Calculated properties

When a 2D slab of Al₄Ga₂SSe₅ is calculated with PW91, the ionization potential is 5.99 eV.
We ran DFT-PBE on GdPdRuSi₂ (I4̄m2) (remark: without LO-TO splitting) and found that its maximum zone-center phonon frequency (no LO-TO splitting) is 418 1/cm.
Measurements on O2Sn (P42/mnm) find an electron affinity of 4.45 eV. We ran DFT-PBEsol on the (1 0 0) surface plane of cassiterite (O₂Sn) (thickness t = 11.9 Å) and found that its EA is 6.53 eV.
When CdI2-type HfTe₂ is calculated with rev-vdW-DF2, the DOS within ~0.4 eV of EF is 0.214 states/eV per atom.
As measured, CSi (hexagonal, P63mc) has a mean surface energy of 3 J/m². When a (101̄0)-oriented CSi surface (P6₃/mmc) (thickness t = 7.4 Å) is calculated with DFT-PBEsol, the γ_surf is 3.28 J/m^2.
We ran DFT (LDA) on a 2D slab of MoSSe (C2/m) (layer count 2) and found that its calculated smallest direct gap is 1.519 eV.
When CuIn₂Te₄ (I4̄) is calculated with PBE+D3(BJ) (remark: doubtful), the DOS within ~0.4 eV of EF is 0.442 states/eV per atom.
We ran DFT-PBEsol on a (101̄1)-oriented As₃Sn₄ surface (R3̄m) (thickness t = 10.6 Å) and found that its electron work function is 4.50 eV.
We ran DFT-PBEsol on the neutral selenium self-interstitial in CuSe₂ (Pnnm) (24-atom host supercell) and found that its DOS within ~0.4 eV of EF is 0.447 states/eV per atom.
We ran DFT-PBE on an aluminum-on-gallium substitution (site 1 of 3) in CoGa₈Lu₂ (P4/mmm) (12.5% Al doping) and found that its cell parameter a is 4.188 Å, its cell parameter along the c axis is 11.01 Å, its average of the 3 shortest interatomic distances from the doping site is 2.492 Å and its relative change in volume per atom is -0.462 %.
When the (100) surface of Li2CaSiO4 (I-42m) (10.0 Å film) is calculated with DFT-PBEsol, the calculated band gap is 3.94 eV.
We ran optB88-vdW on a 2D slab of 4H-NbSe₂ (layer count 3) and found that its DOS within ~0.2 eV of EF is 0.881 states/eV per atom.
When a (0 1 0)-oriented AsGa₃InPSb₂ surface (Cm) (thickness t = 10.5 Å) is calculated with DFT-HSE06, the calculated band gap is 1.24 eV.
When bulk GaSb (F-43m) is measured, the band gap is 0.8 eV (80 K, optical absorption edge). We ran DFT (LDA) on the (110) surface of zinc-blende GaSb (F-43m) (10.7 Å film) and found that its calculated band gap is 0.38 eV.
We ran DFT-PBE on AsGaInSb (P3m1) and found that its cell parameter a is 4.368 Å and its cell parameter along the c axis is 7.203 Å.
When Ge₄S₃Se (R3m) is calculated with rev-vdW-DF2, the shear sound speed (polycrystalline) is 2.428 km s⁻¹ and the elastic-constant Debye temperature TD is 286.3 K.
We ran DFT-PBE on a (0 0 1)-oriented clinoenstatite-type GeMgO₃ surface (thickness t = 10.2 Å) and found that its ionization potential is 6.31 eV.
We ran AM05 on LaP₂Ru₂ (I4/mmm) and found that its DOS within ~0.4 eV of EF is 0.507 states/eV per atom.
We ran PBE0@PBE on a sheet of CdCl2 (R-3m) (3 layers) and found that its ionization potential is 9.34 eV.
When Ca₃MgO₄ (Pm3̄m) is calculated with MACE-MPA-0 (machine-learned potential), the volume is 13.2 Å³ per atom.
We ran DFT-r2SCAN on a 2D slab of H₂Mg₂O₃ (P3̄m1) (1L) and found that its ionization potential is 4.03 eV.
When the (001) surface of RuS2 (Pnnm) (9.0 Å film) is calculated with DFT-r2SCAN, the γ_surf is 1.59 J/m^2.
We ran PBE+D3(BJ) on Cd₂MgTe₄Zn (I4̄) and found that its E_form is -0.40 eV per atom.
We ran DFT (LDA) on a sheet of SnSSe (Cm) (1 layer) (remark: doubtful) and found that its EA is 5.45 eV.